Simulation summary

Q: What does GGA-PBEsol give for 24R-SiC [R3m] (-0.75% (0001) biaxial strain)?
A: The atomic volume is 10.2 Å³/atom.
In experiments on unstrained SiC (24-layer polytype, R3m), the volume is 10.37 Å³/atom (diffraction).

Task: estimate the WC result for Ba2As2O5 [P21/c] (remark: doubtful: it includes the strain energy of another functional's geometry).
Answer: formation energy from the elements -2.07 eV per atom

Task: estimate the GGA-PBEsol result for Pt₇Cu [Fm3̄m].
Answer: VRH Poisson's ratio 0.353, longitudinal sound speed in the polycrystalline material 4.410 km/s, transverse wave speed cT in a polycrystalline solid 2.101 km/s and elastic Debye temperature θD 287.7 K

Q: What does AM05 give for MoNiCuAl [Pmmm] (+0.5% (001) biaxial strain)?
A: The electronic density of states near the Fermi level (within about 0.2 eV) is 1.057 states/eV per atom and the mean carrier speed at the Fermi energy is 2.526 10⁵ m/s.

Task: estimate the GGA-PBE result for PbZrO₃ [Amm2].
Answer: harmonic mean of the directional hole effective masses 0.608 mₑ

Task: estimate the GW (G0W0 from PBE) result for Mo₂Se₃Te [P3m1] (-2% (0001) biaxial strain) (remark: doubtful).
Answer: calculated energy gap 0.87 eV
Experiment gives Mo2Se3Te (alloy, P63/mmc) an optical gap of 1.42 eV (1 layer, photoluminescence peak).

Q: What does GGA-PBE give for PtCu₃Sn₄ [P2/m]?
A: The electronic density of states near the Fermi level (within about 0.2 eV) is 0.331 states/eV per atom.

Task: estimate the r²SCAN result for Pb₂ZrTiO₆ [P4mm] (remark: doubtful).
Answer: effective mass of electrons 0.90 mₑ

Task: estimate the GGA-PBE result for CsCl-type CsH [Pm-3m].
Answer: atomic volume 28.7 Å³/atom
As measured, CsH (Fm-3m) has a volume of 32.40 Å³/atom (diffraction).

Task: estimate the PET-OMat-S+D3(BJ) (machine-learned potential) result for In2SeS [P63mc] (at 2 GPa).
Answer: lowest optical-branch frequency at the BZ center (negative for an imaginary mode) 24.17 cm⁻¹

Task: estimate the r²SCAN result for YVO₃ [Pm3̄m] (remark: not the ground state).
Answer: electronic density of states near the Fermi level (within about 0.2 eV) 0.616 states/eV per atom, spin polarization near EF 96.46 % and maximum spin magnetic moment on a single atom 1.367 μB
Experimentally, YVO3 (phase not stated) has an ordered moment of 1 μB (for V, C-type phase between 77 and 116 K, noncollinear, neutron scattering).

Q: What does MACE-MPA-0 (machine-learned potential) give for CdAuAlS4 [R3m] (remark: doubtful: it relaxed to a cell whose proportions differ from the given one's by over 8%)?
A: The atomic volume is 21.8 Å³/atom.

Task: estimate the LAK result for corundum-type Cr₂O₃ (+0.5% (0001) biaxial strain).
Answer: maximum spin magnetic moment on a single atom 2.775 μB
In experiments on unstrained Cr2O3 (R-3c), the ordered moment is 2.8 μB (for Cr, 4.2 K).

Q: What does GGA-PBEsol give for lacunar spinel V₄GaS₈ [F4̄3m]?
A: The atomic volume is 16.9 Å³/atom.
When V4GaS8 (F-43m) is measured, the volume is 17.34 Å³/atom (diffraction).

Task: estimate the GGA-PBEsol result for MgAl₃ [Cmmm].
Answer: atomic volume 17.5 Å³/atom

Q: What does GFN1-xTB (tight binding) give for Ga₅AlSbAs₅ [Pm]?
A: The arithmetic mean of the Voigt and Reuss shear moduli is 26.68 GPa, the VRH Young's modulus is 69.39 GPa, the VRH Poisson's ratio is 0.301, the Vickers hardness HV from an empirical formula is 4.028 GPa, the longitudinal sound speed in the polycrystalline material is 4.352 km/s and the transverse wave speed cT in a polycrystalline solid is 2.324 km/s.

Q: What does GFN1-xTB (tight binding) give for Ga₄PAs₂Sb [Pm] (-3.6% (001) biaxial strain)?
A: The atomic volume is 23.7 Å³/atom.

Task: estimate the PBE+D3 result for Li₃AgCl₃Br [I4mm] (+2% strain along the [110] axis, no transverse cell relaxation).
Answer: strain energy 1.408 meV/atom and uniaxial tensile stress (negative in compression) 1.150 GPa

Q: What does GGA-PBEsol give for Li₃TaO₄ [Pmn2₁]?
A: The atomic volume is 11.1 Å³/atom.
As measured, Li3TaO4 (C2/c) has a volume of 9.43 Å³/atom (293 K, diffraction).

Task: estimate the GGA-PBEsol result for Mg₂CoZnO₄ [P4mm] (in the Mg₂CdZnO₄ lattice).
Answer: electronic density of states near the Fermi level (within about 0.2 eV) 0.605 states/eV per atom, spin polarization near EF -98.58 % and maximum spin magnetic moment on a single atom 2.597 μB

Q: What does GGA-PBEsol give for Zr₄Nb₂C₃N₃ [P3̄m1] (ordering with P3̄m1 symmetry, 33% of pairs unlike)?
A: The atomic volume is 11.7 Å³/atom.

Task: estimate the GGA-PBEsol result for NbAs [I41md] (+2% biaxial strain in the (001) plane).
Answer: lattice parameter a 3.507 Å, c lattice constant 11.35 Å, ρ 7.981 g/cm3, mean nearest-neighbour (NN) spacing 2.613 Å, shortest As–neighbor distance in the first coordination shell 2.613 Å and longest As–X distance (X = first-shell neighbor) 2.639 Å
Experiment gives unstrained NbAs (I41md) a = 3.449, c = 11.665 Å. Experiment gives unstrained NbAs (tetragonal, I41md) a density of 7.93 g/cm³.

Task: estimate the vdW-DF-cx result for an ultrathin sheet of SnCdSe₂.
Answer: effective mass of electrons 0.33 mₑ

Q: What does PET-OMat-S (machine-learned potential) give for Ta₂Nb₃MoC₆ [P3m1]?
A: The arithmetic mean of the Voigt and Reuss shear moduli is 165.2 GPa, the VRH Young's modulus is 418.6 GPa, the stiffness matrix element C11 is 505.1 GPa, the stiffness matrix element C12 is 182.1 GPa, the stiffness matrix element C13 is 211.3 GPa and the stiffness matrix element C33 is 476.0 GPa.

Q: What does GGA-PBEsol give for InGa₂AlSb₄ [Pmm2] (-1% axial strain in the [100] direction)?
A: The atomic volume is 30.0 Å³/atom.

Q: What does GGA-PBEsol give for Pb₃F₅I [Cmc2₁] (sheared by +1.2% between the [010] and [100] axes)?
A: The harmonic mean of the directional hole effective masses is 1.544 mₑ, the strain energy is 0.008 meV/atom and the shear stress component is 0.021 GPa.

Q: What does GGA-PBEsol give for Zn₂SnO₄ [Pbam] (+1% (001) biaxial strain)?
A: The atomic volume is 11.8 Å³/atom.

Q: What does GGA-PBE give for CsKCl₂ [R3̄m] (-0.5% (0001) biaxial strain)?
A: The strain energy is 0.233 meV/atom and the average in-plane stress (σxx + σyy)/2 (tensile > 0) is -0.104 GPa.

Q: What does GGA-PBEsol give for AgTaO3 [Pm-3m] (+4.5% biaxial strain in the (001) plane)?
A: The atomic volume is 13.3 Å³/atom.
Experiment gives unstrained AgTaO3 (R3c) a volume of 12.10 Å³/atom (diffraction).

Q: What does PET-OMAD-S (machine-learned potential) give for Ge₂SSe [R3̄m]?
A: The atomic volume is 20.2 Å³/atom.

Q: What does GGA-PBEsol give for La₂CuTiS₆ [Fm3̄m]?
A: The atomic volume is 19.7 Å³/atom.

Q: What does GGA-PBEsol give for LaScTiBiO₆ [Pm] (pressurized to 6 GPa)?
A: The lattice parameter a is 5.072 Å, the unit cell dimension b is 3.453 Å, the c lattice constant is 7.644 Å, the ρ is 6.657 g/cm3, the mean nearest-neighbour (NN) spacing is 1.984 Å and the shortest O–neighbor distance in the first coordination shell is 1.796 Å.